First-principles data

Mg2Pb (dimagnesium plumbide) (space group Fm-3m) (on the r2SCAN structure) was studied in evGW0, where its calculated band gap equals 0.5 eV. Within r2SCAN+D4, B11 TiAu (space group P4/nmm) is found to have a lattice parameter a of 3.318 angstrom and a unit cell dimension c of 6.067 angstrom. In experiments on TiAu (P4/nmm), a = 3.335, c = 6.028 Å.